First-principles data

## BaGeO3 (R-3)
DFT-r2SCAN results
a-axis lattice constant: 5.304 Å
c-axis lattice parameter: 17.42 Å
theoretical density: 6.054 g cm⁻³
⟨dNN⟩: 2.039 Å
shortest Ba–neighbor distance in the first coordination shell: 2.499 Å
d_max from Ba to its first coordination shell: 2.499 Å
experimental value: BaGeO3 (hexagonal): density 4.73 g/cm³

## NaBaIrH6 (F-43m)
DFT-r2SCAN results
a-axis lattice constant: 7.789 Å
theoretical density: 5.041 g cm⁻³
⟨dNN⟩: 1.917 Å

## Mg3Cd3Se5Te (#156), -0.8% uniaxial deformation along [0001]
DFT-HSE06 results
a-axis lattice constant: 4.350 Å
c-axis lattice parameter: 20.93 Å
theoretical density: 4.514 g cm⁻³
⟨dNN⟩: 2.619 Å
shortest Se–neighbor distance in the first coordination shell: 2.572 Å
d_max from Se to its first coordination shell: 2.660 Å

## In4PAsSb2 (#25), external pressure of 3 GPa
DFT-r2SCAN results
a-axis lattice constant: 4.374 Å
b-axis lattice constant: 4.375 Å
c-axis lattice parameter: 12.30 Å
theoretical density: 5.707 g cm⁻³
⟨dNN⟩: 2.652 Å
shortest In–neighbor distance in the first coordination shell: 2.569 Å

## TaWSe2Te2 (#156), (0001) biaxial strain, ε = -0.5%
r2SCAN+rVV10 results
a-axis lattice constant: 3.474 Å
c-axis lattice parameter: 13.65 Å
theoretical density: 9.057 g cm⁻³
⟨dNN⟩: 2.627 Å
shortest Se–neighbor distance in the first coordination shell: 2.559 Å
d_max from Se to its first coordination shell: 2.574 Å

## AlBAs2 (#160), external pressure of 10 GPa
DFT-r2SCAN results
a-axis lattice constant: 3.572 Å
c-axis lattice parameter: 36.14 Å
theoretical density: 4.681 g cm⁻³
⟨dNN⟩: 2.145 Å
shortest Al–neighbor distance in the first coordination shell: 2.294 Å
d_max from Al to its first coordination shell: 2.388 Å

## CaCo2SiSb (#107)
DFT-r2SCAN results
a-axis lattice constant: 3.975 Å
c-axis lattice parameter: 10.77 Å
theoretical density: 6.006 g cm⁻³
⟨dNN⟩: 2.461 Å

## GeSi2C2Sn (#119)
DFT-PBEsol results
a-axis lattice constant: 3.475 Å
c-axis lattice parameter: 15.21 Å
theoretical density: 4.910 g cm⁻³
⟨dNN⟩: 2.072 Å

## MgCd7SSe7 (#156)
DFT-r2SCAN results
a-axis lattice constant: 4.303 Å
c-axis lattice parameter: 28.04 Å
theoretical density: 5.157 g cm⁻³
⟨dNN⟩: 2.618 Å

## ordered Ga0.125Al0.875Sb (#156)
DFT-r2SCAN results
a-axis lattice constant: 4.351 Å
c-axis lattice parameter: 28.68 Å
theoretical density: 4.353 g cm⁻³
⟨dNN⟩: 2.670 Å

## W3MoSi2C6 (#156)
DFT-r2SCAN results
a-axis lattice constant: 3.112 Å
c-axis lattice parameter: 17.07 Å
theoretical density: 8.999 g cm⁻³
⟨dNN⟩: 1.956 Å

## IrCu8 (I4/mmm), -0.75% uniaxial strain along [110]
DFT-r2SCAN results
a-axis lattice constant: 7.614 Å
c-axis lattice parameter: 3.666 Å
theoretical density: 10.95 g cm⁻³
⟨dNN⟩: 2.511 Å
shortest Ir–neighbor distance in the first coordination shell: 2.561 Å
d_max from Ir to its first coordination shell: 2.591 Å

## PbSiGe6 (#82), (001) biaxial strain, ε = +1%
DFT-r2SCAN results
a-axis lattice constant: 5.855 Å
c-axis lattice parameter: 11.50 Å
theoretical density: 5.652 g cm⁻³
⟨dNN⟩: 2.485 Å
shortest Pb–neighbor distance in the first coordination shell: 2.684 Å
d_max from Pb to its first coordination shell: 2.684 Å

## ordered CaS0.75Se0.25 (#123)
DFT-r2SCAN results
a-axis lattice constant: 4.073 Å
c-axis lattice parameter: 11.51 Å
theoretical density: 2.917 g cm⁻³
⟨dNN⟩: 2.845 Å
shortest Se–neighbor distance in the first coordination shell: 2.880 Å
d_max from Se to its first coordination shell: 2.938 Å

## PbCl2-type cadmium fluoride
DFT-r2SCAN results
remark: doubtful: two programs disagree under PBEsol
a-axis lattice constant: 5.831 Å

## baddeleyite-type hafnium oxide, -1.2% uniaxial deformation along [100]
DFT-r2SCAN results
a-axis lattice constant: 5.032 Å
b-axis lattice constant: 5.183 Å
c-axis lattice parameter: 5.268 Å
theoretical density: 10.30 g cm⁻³
⟨dNN⟩: 2.063 Å
shortest O–neighbor distance in the first coordination shell: 2.031 Å
experimental value: HfO2 (P21/c): a = 5.116, b = 5.172, c = 5.295 Å (on the paper's own axes); unstrained HfO2 (monoclinic, baddeleyite type, P21/c): density 10.108 g/cm³ (298 K, X-ray density)

## strontium gallium phosphide (SrGa2P2) (#166)
DFT-r2SCAN results
a-axis lattice constant: 3.919 Å
c-axis lattice parameter: 25.25 Å
theoretical density: 4.287 g cm⁻³
⟨dNN⟩: 2.565 Å
mean nearest-neighbour (NN) distance of gallium for a coordination number of 4: 2.447 Å

## CdZn2HgSeTe3 (#8), (001) biaxial strain, ε = +2%
DFT-HSE06 results
a-axis lattice constant: 9.000 Å
b-axis lattice constant: 8.966 Å
c-axis lattice parameter: 6.138 Å
theoretical density: 6.072 g cm⁻³
⟨dNN⟩: 2.640 Å
shortest Te–neighbor distance in the first coordination shell: 2.682 Å

## Zn3S2Se (#115)
DFT-r2SCAN results
a-axis lattice constant: 3.878 Å
c-axis lattice parameter: 16.42 Å
theoretical density: 4.562 g cm⁻³
⟨dNN⟩: 2.366 Å

## Ag5Cu3 (P4/mmm), +0.75% uniaxial strain along [110]
DFT-r2SCAN results
a-axis lattice constant: 2.883 Å
c-axis lattice parameter: 14.57 Å
theoretical density: 10.01 g cm⁻³
⟨dNN⟩: 2.671 Å
shortest Ag–neighbor distance in the first coordination shell: 2.683 Å
d_max from Ag to its first coordination shell: 3.128 Å

## Ta3NbC2N2 (Pmm2)
DFT-r2SCAN results
a-axis lattice constant: 2.872 Å
b-axis lattice constant: 2.996 Å
c-axis lattice parameter: 10.35 Å
theoretical density: 12.82 g cm⁻³
⟨dNN⟩: 2.231 Å

## ordered Ge0.5Si2.5N4 (#216), external pressure of 6 GPa
DFT-r2SCAN results
a-axis lattice constant: 7.761 Å
theoretical density: 4.620 g cm⁻³
⟨dNN⟩: 1.820 Å
shortest Ge–neighbor distance in the first coordination shell: 1.833 Å
d_max from Ge to its first coordination shell: 1.833 Å
relative volume change: -1.862 %

## Au4AgSn3 (Pmm2), +1% uniaxial strain along [001]
DFT-r2SCAN results
a-axis lattice constant: 4.289 Å
b-axis lattice constant: 5.646 Å
c-axis lattice parameter: 7.349 Å
theoretical density: 11.68 g cm⁻³
⟨dNN⟩: 2.810 Å
shortest Ag–neighbor distance in the first coordination shell: 2.830 Å

## YCuSnSe2S (#9), (100) biaxial strain, ε = +1.2%
DFT-r2SCAN results
a-axis lattice constant: 4.076 Å
b-axis lattice constant: 13.35 Å
c-axis lattice parameter: 10.76 Å
theoretical density: 5.233 g cm⁻³
⟨dNN⟩: 2.491 Å
shortest Cu–neighbor distance in the first coordination shell: 2.311 Å